Calculated properties

When Cu3Mg2W (P4/mmm) is calculated with MACE-MPA-0 (machine-learned potential) (remark: without LO-TO splitting), the ω_max(Γ) is 245 cm⁻¹.

We ran PET-OMat-S (machine-learned potential) on CuNi2Ru (P-6m2) (biaxially strained by -0.5% in the (11-20) plane) (remark: without LO-TO splitting) and found that its ω_max(Γ) is 284 cm⁻¹.

We ran optPBE-vdW on FePt2Ni (P4/mmm) (remark: without LO-TO splitting) and found that its ω_max(Γ) is 216 cm⁻¹.

We ran r²SCAN on Sb2Te3 (P21/m) (remark: without LO-TO splitting) and found that its ω_max(Γ) is 168 cm⁻¹. When Sb2Te3 (R-3m) is measured, the highest zone-centre phonon is 166.4 cm⁻¹ (Raman).

When Cd2HgS5Zn2 (R3m) is calculated with Stillinger-Weber (force field) (remark: without LO-TO splitting), the ω_max(Γ) is 446 cm⁻¹.

We ran PET-OMAD-S (machine-learned potential) on Y2B3C (Imm2) (remark: without LO-TO splitting) and found that its ω_max(Γ) is 741 cm⁻¹.

We ran PET-OMat-S+D3(BJ) (machine-learned potential) on Be2CdS2Se (C222) (remark: without LO-TO splitting) and found that its ω_max(Γ) is 583 cm⁻¹.

We ran rev-vdW-DF2 on h-BN (shear strain of +4.5% between the [0001] and [1-100] directions) (remark: doubtful: the differences between the cells may be largely numerical noise or rounding; without LO-TO splitting) and found that its ω_max(Γ) is 1351 cm⁻¹. Experiment gives unstrained BN (hexagonal, P63/mmc) a highest zone-centre phonon of 1370 cm⁻¹ (Lorentz oscillator parameters from literature infrared data).